First-principles data

crystal & symmetry & case & method & remark & result & measured \\
\hline
orthorhombic Mo₂TiC₂ & No. 63 & - & r2SCAN with the coupling to phonons & - & Sommerfeld constant from r2SCAN with any spin-orbit coupling correction included 11.67 mJ/(mol K²) & - \\
orthorhombic Cu₂Cs₂GeSe₄ & No. 70 & temperature: 300 & Boltzmann equation in PET-MAD, on a structure that the potential relaxed and DFT didn't & - & wave-like tunneling fraction of κL at 300 K from the Boltzmann transport equation with a machine learning potential 22.52 %; four-phonon scattering fraction for heat-carrying phonons at 300 K (BTE, MLIP) 11.7 %; MFP below which phonons contribute 50% of κ_lat at 300 K (ML potential, BTE) 6.4 nm; a-axis lattice thermal conductivity at 300 K (BTE, machine-learned potential) 0.71 W m-1 K-1; lattice thermal conductivity along the b axis at 300 K from the Boltzmann transport equation with a machine-learning potential 0.32 W m-1 K-1; c-axis lattice thermal conductivity at 300 K from the Boltzmann transport equation with a machine-learned potential 0.35 W m-1 K-1 & - \\
tetragonal SnTiO₃ & - & - & HSE06 & - & density of states effective mass of holes calculated with the HSE06 hybrid functional 0.99 m_0; valence-band Nv*K* at the HSE06 level 2.5; mh* in the lightest direction (HSE06) 0.42 m_0; mh* in the heaviest direction (HSE06) 1.18 m_0; assured Nv*K* for holes (HSE06) 2.5; assured DOS mass md* for holes from HSE06 0.99 m_0 & - \\
thortveitite-type yttrium pyrosilicate & - & temperature: 300 & r2SCAN & - & LTC in the direction of easiest heat flow at 300 K from the phonon Boltzmann equation at the r2SCAN level 10.79 W m-1 K-1; direction-averaged phonon thermal conductivity of the isotopically pure crystal at 300 K from the Boltzmann transport equation with r2SCAN 8.51 W m-1 K-1; Γ_4ph/Γ_total of heat-carrying phonons at 300 K (r2SCAN, BTE) 14.9 %; thermal-conductivity-weighted median phonon mean free path at 300 K from r2SCAN BTE calculations 38.8 nm; κL along a at 300 K (BTE, r2SCAN) 10.77 W m-1 K-1; BTE-calculated b-direction phonon thermal conductivity κph at 300 K in r2SCAN 6.34 W m-1 K-1 & thermal conductivity = 6.3 W/(m K) (polycrystal, 295 K, steady-state thermoreflectance) \\
rhombohedral PbO (lead monoxide) & No. 146 & (01-12) slab & r2SCAN & - & surface formation energy 0.4 J/m^2 & - \\
tetragonal InCd & No. 129 & - & r2SCAN+rVV10 & - & current spin polarization (I_maj − I_min)/(I_maj + I_min) 0.00 %; rms electron velocity at the Fermi level 14.25 10⁵ m/s; ωp,min over all directions 7.64 eV; product of bulk resistivity and electron mean free path 9.3 10⁻¹⁶ Ω m²; resistivity × electron MFP, best axis 8.3 10⁻¹⁶ Ω m²; resistivity–mean free path product along the least favorable axis 12.3 10⁻¹⁶ Ω m² & - \\
skutterudite CoFe₃LaSb₁₂ & No. 148 & temperature: 300 & Boltzmann equation in r2SCAN & - & r2SCAN direction-averaged lattice thermal conductivity κL at 300 K 3.76 W m-1 K-1; lowest directional κL at 300 K (r2SCAN, phonon BTE) 3.70 W m-1 K-1; κph anisotropy ratio (max/min, 300 K, r2SCAN-BTE) 1.05; average phonon linewidth-to-frequency ratio at 300 K from the Boltzmann transport equation with r2SCAN 0.80 %; coherence fraction κC/(κP + κC) at 300 K from r2SCAN BTE calculations 5.00 % & CoFe3LaSb12 (Im-3): thermal conductivity = 1.6 W/(m K) (300 K) \\
rhombohedral LuYB₂O₆ & No. 148 & - & r2SCAN0 & - & E_f -3.4 eV/atom & - \\
rhombohedral RhCrF₆ & No. 148 & temperature: 300, mass of: Rh, mass: 27.0 & Boltzmann equation in the hybrid HSE06, with Rh's mass set to 27 & - & phonon ⟨Γ/ω⟩ at 300 K (HSE06, BTE, modified mass for one element) 1.19 %; coherence fraction κC/κL at 300 K (HSE06 phonon BTE, one element's mass changed) 1.91 %; four-phonon scattering fraction for heat-carrying phonons at 300 K (BTE, HSE06, one element's mass changed) 7.7 %; 50% heat accumulation mean free path Λ50 at 300 K from the Boltzmann transport equation (HSE06, mass substitution on one element) 42.9 nm & - \\
tetragonal Al₂CO (aluminum monoxycarbide) & No. 122 & temperature: 300, grain: 20 & Boltzmann equation in r2SCAN+rVV10 & - & average κL at 300 K (BTE, r2SCAN) 45.62 W m-1 K-1; lowest directional κL at 300 K (r2SCAN, phonon BTE) 42.93 W m-1 K-1; κph anisotropy ratio (max/min, 300 K, r2SCAN-BTE) 1.19; average phonon linewidth-to-frequency ratio at 300 K from the Boltzmann transport equation with r2SCAN 0.60 %; coherence fraction κC/(κP + κC) at 300 K from r2SCAN BTE calculations 1.64 %; r²SCAN+rVV10 κl,avg at T = 300 K and grain size d = 20 nm 15.3 W m-1 K-1 & - \\
monoclinic MgGa(CN₂)₂(OH) & No. 9 & - & r2SCANh & without LO-TO splitting & highest-frequency Γ mode without LO–TO splitting 3780 cm^-1 & - \\
orthorhombic SnTi₃O & No. 63 & (130) slab & r2SCAN & - & surface formation energy 1.2 J/m^2 & - \\